Nb2WCN2(11-20) slab (P-6m2), 7.3 Å film
functional: HSE06 hybrid DFT
calculated band-gap energy: 0.00 eV

TaCrAlC (P$\bar{6}$m2, hexagonal)
functional: DFT (PBEsol)
cell volume per atom: 12.6 Å^3/atom

TaW$_4$Mo$_4$(100) slab (I4/mmm, tetragonal), 4.7 Å thick film
functional: HSE12s
remark: doubtful: it includes the strain energy of another functional's geometry
surface energy γ: 4.45 J/m²

Mg2InPN4 (Pmn21)
functional: DFT (PBEsol)
cell volume per atom: 11.9 Å^3/atom

Ni$_7$Cu$_2$(10$\bar{1}$0) slab (P$\bar{6}$2m, hexagonal), 11.7 Å thick film
functional: PBEsol+DMFT
max. long-lived d moment (PM state): 0.534 Bohr magnetons
maximum instantaneous local moment of a d shell: 1.035 Bohr magnetons
quasiparticle mass enhancement factor m*/m$_b$: 2.642

RbSc$_2$F$_7$ (Cmmm, orthorhombic)
functional: HSE06 hybrid DFT
calculated band-gap energy: 8.26 eV

Ta$_4$Mn (I4/m, tetragonal)
functional: MACE-MPA-0 (machine-learned potential)
cell volume per atom: 16.6 Å^3/atom

BaMgAl$_2$ (C2/m, monoclinic)
functional: HSE06 hybrid DFT
calculated band-gap energy: 0.00 eV

ordered ZrIn$_{0.5}$Al$_{0.5}$ (P4/mmm, tetragonal)
functional: WC
electronic density of states near the Fermi level (within about 0.4 eV): 0.663 states/eV per atom

Y$_2$ScTi$_3$Pt$_3$ (Amm2, orthorhombic)
functional: SevenNet-l3i5 (machine-learned potential)
G$_H$: 21.41 GPa
Hill Young's modulus E$_H$: 60.32 GPa
highest Gamma-point phonon wavenumber of the calculated cell: 235.4 1/cm
mixing energy relative to ScTiPt and YTiPt in the P$\bar{6}$2m structure: 1.472 meV atom⁻¹
Hill-averaged Poisson ratio: 0.408
aggregate compressional wave velocity V$_P$: 3.986 km/s

Y2InP (R-3m)
functional: DFT (PBEsol)
Θ$_D$ (elastic): 271.2 K

NaAsS2 (C2/c), (001) surface, 11.0 Å film
functional: rev-vdW-DF2
VBM depth below vacuum: 5.29 eV

Sr$_2$Cu(101) slab (I4/mcm, tetragonal), 10.3 Å thick film
functional: r2SCAN+SOC
work function Φ: 2.53 eV

Ge$_4$C (P$\bar{1}$, triclinic), Bi-for-Ge substitution (site 1 of 4), on 1 of 24 sublattice sites
functional: HSE06 hybrid DFT
electronic density of states near the Fermi level (within about 0.4 eV): 0.092 states/eV per atom

BaGa(11$\bar{2}$0) slab (P6$_3$/mmc, hexagonal), 8.4 Å thick film
functional: r2SCAN meta-GGA
remark: doubtful
electronic density of states near the Fermi level (within about 0.2 eV): 1.075 states/eV per atom

Hf$_3$Zr$_2$WSi$_6$C$_{12}$ (P31m, trigonal)
functional: PET-OMat-S (machine-learned potential)
ΔE$_f$: -0.05 eV atom⁻¹

AuI (Cmcm, orthorhombic)
functional: optB88-vdW
calculated widest band gap in the vicinity of the Fermi level: 1.468 eV
calculated ε(lowest unoccupied) − ε(highest occupied): 1.468 eV

Zn8S5Se2Te (P3m1)
functional: HSE06 hybrid DFT
calculated widest band gap in the vicinity of the Fermi level: 1.175 eV
calculated ε(lowest unoccupied) − ε(highest occupied): 1.175 eV

monoclinic ZrO2 (P21/c)
functional: r2SCAN meta-GGA
lattice parameter along the a axis: 5.154 Å
b: 5.226 Å
c: 5.331 Å
lattice parameter β (conventional cell): 99.41 deg
lab value: a = 5.145, b = 5.208 Å (monoclinic (baddeleyite), on the paper's own axes)

BaMnPtO$_6$ (P312, trigonal), neutral interstitial H, supercell of 27 atoms
functional: ωB97X
remark: doubtful
calculated widest band gap in the vicinity of the Fermi level: 5.684 eV

W$_3$MoS$_3$Se$_5$ (Pm, monoclinic), neutral S interstitial, supercell of 24 atoms
functional: HSE06+D3(BJ)
calculated widest band gap in the vicinity of the Fermi level: 1.166 eV
calculated ε(lowest unoccupied) − ε(highest occupied): 1.166 eV

Nb3Si5C8 (P3m1)
functional: DFT (PBEsol)
electronic density of states near the Fermi level (within about 0.4 eV): 0.351 states/eV per atom

FePtNi$_2$ (I$\bar{4}$m2, tetragonal), Mo-for-Fe substitution, 12.5% Mo doping
functional: r2SCAN meta-GGA
electronic density of states near the Fermi level (within about 0.4 eV): 0.759 states/eV per atom
spin polarisation of the electronic states near the Fermi level: -57.01 %
net spin magnetic moment per cell: 35.59 Bohr magnetons
largest local magnetic moment (spin contribution): 3.359 Bohr magnetons

Sc$_{12}$ZrAl$_3$ (P4/mmm, tetragonal), neutral Al monovacancy (site 2 of 2), 32-atom cell, chemical potentials of the pure elements
functional: r2SCAN meta-GGA
formation enthalpy: 3.54 eV

Mo3S4 (R-3), Mn substituting for Mo, 1 in 12
functional: HSE06 hybrid DFT
calculated widest band gap in the vicinity of the Fermi level: 0.763 eV
calculated ε(lowest unoccupied) − ε(highest occupied): 0.000 eV
lab value: undoped Mo3S4 (Mo6PbS8 type, R-3): band gap 0 eV (a metal, no gap)

Nb$_5$Mo (C2/m, monoclinic)
functional: DFT (PBEsol)
electronic density of states near the Fermi level (within about 0.4 eV): 1.186 states/eV per atom

Ca3ScCoO6 (R-3c), Ni substituting for Co, 1 in 4
functional: DFT-LDA
calculated widest band gap in the vicinity of the Fermi level: 0.730 eV
calculated ε(lowest unoccupied) − ε(highest occupied): 0.000 eV

Ca2Pd9Bi (P4/mmm), Pt substituting for Pd (site 1 of 4), 1 in 18
functional: r2SCAN+SOC
electronic density of states near the Fermi level (within about 0.4 eV): 0.617 states/eV per atom

LaTa$_2$Ru$_3$ (P4/mmm, tetragonal)
functional: TM
electronic density of states near the Fermi level (within about 0.2 eV): 0.680 states/eV per atom

HgAsP (R3m, rhombohedral)
functional: HSE06 hybrid DFT
calculated widest band gap in the vicinity of the Fermi level: 0.751 eV
calculated ε(lowest unoccupied) − ε(highest occupied): 0.751 eV

TiCu2Al (Fm-3m), Sn substituting for Al, 1 in 8
functional: DFT (PBEsol)
substitutional energy: 0.75 eV

Ca$_9$Sn$_3$O$_2$ (P$\bar{3}$m1, trigonal), As-for-Sn substitution (site 2 of 2), on 1 of 6 sublattice sites
functional: PET-OMat-S+D3(BJ) (machine-learned potential)
substitutional energy: -0.02 eV